rhombohedral Zr4S7Te (R3m) by r²SCAN → ρ 3.981 g/cm3, average nearest-neighbor distance 2.595 angstrom, a 7.571 angstrom, cell parameter along the c axis 18.07 angstrom, average Zr-site bond length (6 nearest neighbors) 2.616 angstrom
orthorhombic W2Ru5Al (Amm2) by r²SCAN → ρ 13.22 g/cm3, average nearest-neighbor distance 2.644 angstrom, a 4.384 angstrom, unit cell dimension b 5.583 angstrom, cell parameter along the c axis 9.235 angstrom, average Al-site bond length (12 nearest neighbors) 2.713 angstrom
ZrC2 (P6/mmm) by r²SCAN → ρ 6.491 g/cm3, average nearest-neighbor distance 2.067 angstrom, a 3.221 angstrom, cell parameter along the c axis 3.281 angstrom, average C-site bond length (3 nearest neighbors) 1.860 angstrom
trigonal BaMg2Sb2 (P-3m1) by r²SCAN → ρ 4.381 g/cm3, average nearest-neighbor distance 3.026 angstrom, a 4.790 angstrom, cell parameter along the c axis 8.192 angstrom, smallest separation between any magnesium atom and another atom 2.899 angstrom; vs observed: density = 4.47 g/cm³ (Al2CaSi2 type, X-ray density), a = 4.77, c = 8.1 Å (Al2CaSi2 type, X-ray diffraction)
hexagonal ZrSSe (P6_3mc) by HSE06+D3 → ρ 4.490 g/cm3, average nearest-neighbor distance 2.598 angstrom, a 3.717 angstrom, cell parameter along the c axis 12.50 angstrom, smallest separation between any zirconium atom and another atom 2.554 angstrom
CsYS2 (R-3m) by r²SCAN → ρ 4.066 g/cm3, average nearest-neighbor distance 2.955 angstrom, a 4.089 angstrom, cell parameter along the c axis 24.19 angstrom, average Cs-site bond length (6 nearest neighbors) 3.489 angstrom
orthorhombic Cu2SnGeO6 (Pmm2) by r2SCAN+D3(BJ) (remark: not the ground state) → ρ 5.793 g/cm3, average nearest-neighbor distance 1.878 angstrom, a 3.039 angstrom, average bond length from Ge to its 4 closest atoms 1.771 angstrom, average bond length from Sn to its 4 closest atoms 1.954 angstrom
trigonal HgCd3SeTe3 (P3m1) by r²SCAN → ρ 6.160 g/cm3, average nearest-neighbor distance 2.770 angstrom, a 4.566 angstrom, cell parameter along the c axis 14.93 angstrom, average Cd-site bond length (4 nearest neighbors) 2.789 angstrom
monoclinic Mg2Ta2O7 (C2/m) by r²SCAN → ρ 5.832 g/cm3, average nearest-neighbor distance 1.891 angstrom, a 6.541 angstrom, unit cell dimension b 8.766 angstrom, cell parameter along the c axis 5.293 angstrom, lattice angle β of the conventional cell 101.3 °
tetragonal YTi2Fe3 (P4/mmm) by r²SCAN → ρ 6.799 g/cm3, average nearest-neighbor distance 2.591 angstrom, a 3.031 angstrom, cell parameter along the c axis 9.360 angstrom, average Fe-site bond length (first coordination sphere) 2.784 angstrom
orthorhombic CaYZn2Ga4 (Amm2) by r²SCAN → ρ 5.910 g/cm3, average nearest-neighbor distance 2.716 angstrom, a 6.635 angstrom, unit cell dimension b 4.360 angstrom, cell parameter along the c axis 10.46 angstrom, average Zn-site bond length (first coordination sphere) 2.894 angstrom
cubic LiBa4B3N6 (Im-3m) by HSE → ρ 4.634 g/cm3, average nearest-neighbor distance 1.860 angstrom, a 7.841 angstrom, average Ba-site bond length (6 nearest neighbors) 2.840 angstrom; vs observed: density = 4.564 g/cm³ (cubic, X-ray density), a = 7.88 Å (powder, X-ray diffraction)
baddeleyite-type TiO2 (P21/c) by r²SCAN → ρ 4.570 g/cm3, average nearest-neighbor distance 1.906 angstrom, a 4.804 angstrom, unit cell dimension b 4.867 angstrom, cell parameter along the c axis 5.040 angstrom, lattice angle β of the conventional cell 99.88 °; vs observed: density = 4.72 g/cm³ (akaogiite)
orthorhombic Sc2ZnSb (Amm2) by r²SCAN → ρ 5.349 g/cm3, average nearest-neighbor distance 2.778 angstrom, a 3.992 angstrom, unit cell dimension b 4.073 angstrom, cell parameter along the c axis 10.58 angstrom, average Sc-site bond length (7 nearest neighbors) 2.977 angstrom
tetragonal BaAl2Cd2 (I4/mmm) by GGA-PBEsol → ρ 5.553 g/cm3, average nearest-neighbor distance 2.918 angstrom, a 4.577 angstrom, cell parameter along the c axis 11.88 angstrom, average Cd-site bond length (4 nearest neighbors) 2.763 angstrom
monoclinic H2BiSbS4 (Cm) by rVV10 → ρ 4.082 g/cm3, average nearest-neighbor distance 1.977 angstrom, a 16.18 angstrom, unit cell dimension b 4.084 angstrom, cell parameter along the c axis 5.675 angstrom, lattice angle β of the conventional cell 90.67 °